Calculated properties

Crystal	Symmetry	Case	Functional	Remark	Result	expt.
1T-Li2MnO2	-	+1% axial strain in the [0001] direction	SevenNet-l3i5 (machine-learned potential)	without LO-TO splitting	highest Γ-point phonon frequency 541 cm-1	-
Tl2Ba2CuO6	I4/mmm	+1.5% uniaxial strain along [110]	PET-MAD-S 1.6 (machine-learned potential)	-	E_strained − E_unstrained 1.249 meV per atom; uniaxial normal stress (compression negative) 1.636 GPa	-
La2Ni3Si6	Cmcm	-	DFT (PBE)	-	a 5.525 angstrom; unit-cell parameter b 25.25 angstrom; cell length c 5.509 angstrom	-
MnFePtNi	Pmmm	-2.4% biaxial strain in the (001) plane	DFT (PBEsol)	-	density of electronic states g(E) within roughly 0.4 eV on either side of the Fermi level 0.919 states/eV per atom; max. atomic spin moment ms 2.998 Bohr magnetons; E_strained − E_unstrained 13.33 meV per atom; half-trace of the in-plane stress tensor (compression negative) -7.674 GPa	-
tetragonal NbZrO4	P-4m2	under biaxial strain of -0.5% in the (110) plane	LAK	-	density of electronic states g(E) within roughly 0.2 eV on either side of the Fermi level 0.658 states/eV per atom	-
trigonal Ta3NbV2N6	P321	under biaxial strain of +1.6% in the (0001) plane	DFT (PBE)	-	density of electronic states g(E) within roughly 0.4 eV on either side of the Fermi level 0.233 states/eV per atom; E_strained − E_unstrained 10.52 meV per atom; half-trace of the in-plane stress tensor (compression negative) 9.867 GPa	-
cubic magnesium phosphide	Pn-3m	under biaxial strain of +0.75% in the (111) plane	DFT (PBE)	-	a 6.042 angstrom; ρ 2.031 g/cm^3; avg. NN distance rNN 2.607 angstrom; shortest P–neighbor distance in the first coordination shell 2.605 angstrom; distance from phosphorus to the furthest atom in its first coordination sphere 2.625 angstrom; relative change in the (111) interplanar spacing -0.424 %	unstrained Mg3P2 (Pn-3m): a = 5.92 Å (diffraction); unstrained Mg3P2 (anti-Mn2O3 type, Ia-3): density = 2.06 g/cm³ (298 K)
AgAlO2	P63/mmc	+4.5% biaxial strain in the (0001) plane	GW (G0W0 from PBEsol)	-	theoretical Eg^dir 4.177 eV	-
orthorhombic NbMoN2	Pmm2	-	SevenNet-0 (machine-learned potential)	-	formation energy per atom -0.64 eV per atom	-
trigonal Ti3CN2	P-3m1	under biaxial strain of +1.5% in the (0001) plane	DFT (r2SCAN)	without LO-TO splitting	highest Γ-point phonon frequency 641 cm-1	-
hexagonal indium monoselenide	P6_3/mmc	-	DFT (r2SCAN)	-	ρ 6.329 g/cm^3; avg. NN distance rNN 2.947 angstrom; a 4.022 angstrom; cell length c 7.258 angstrom; average nearest-neighbor distance at the 6-coordinate Se site 2.947 angstrom	InSe (phase not stated): density = 5.55 g/cm³
Te	Pm-3m	started as C2/m	r2SCAN+D4	-	theoretical band gap 0.00 eV	Te (P3121): band gap = 0.34 eV (300 K)
cubic V6GaSi	Pm-3	-	DFT (PBE)	-	V/N 13.4 Å3/atom	-
B2 MgAu	-	under 15 GPa pressure	DFT (PBEsol)	-	a 3.128 angstrom; ρ 12.00 g/cm^3; avg. NN distance rNN 2.709 angstrom; shortest Au–neighbor distance in the first coordination shell 2.709 angstrom; distance from gold to the furthest atom in its first coordination sphere 2.709 angstrom; relative volume change -11.35 %	MgAu (CsCl type, Pm-3m) at ambient pressure: a = 3.259 Å
orthorhombic ordered PbS0.2Se0.8	Immm	-	DFT (PBEsol)	-	V/N 27.9 Å3/atom	-
orthorhombic ordered TiSi0.5Ge0.5	Pmmm	-	PET-OMat-S (machine-learned potential)	-	formation energy per atom -0.49 eV per atom	-
tetragonal Fe2Co5	I4/mmm	(001) biaxial strain, ε∥ = -1.5%, ε⊥ = 0	DFT-LDA	doubtful	net magnetization 0.28 μB/atom	-
tetragonal NbVN2	P4/mmm	-	DFT (r2SCAN)	-	density of electronic states g(E) within roughly 0.2 eV on either side of the Fermi level 0.701 states/eV per atom; average vF 4.888 10⁵ m/s	-
rhombohedral scandium aluminate	R3	R3 ordering, 71% unlike pairs	DFT (PBE)	-	reciprocal of the direction-averaged inverse hole effective mass 1.200 m_0	-
trigonal In2NAs	P3m1	under biaxial strain of -1.5% in the (0001) plane	DFT (PBE)	-	V/N 21.7 Å3/atom	-
Fe2Co2Ni	I4mm	-	vdW-DF-cx	-	net magnetization 1.82 μB/atom	-
BaFe2Te3	Cmcm	-	DFT-LDA	-	V/N 26.1 Å3/atom	-
rhombohedral MgZn5O6	R3	-	SevenNet-l3i5+D3(BJ) (machine-learned potential)	-	formation energy per atom -1.66 eV per atom	-
BaPbHf2O6	P4/mmm	-	rev-vdW-DF2	-	average electron effective mass 0.67 m_0	-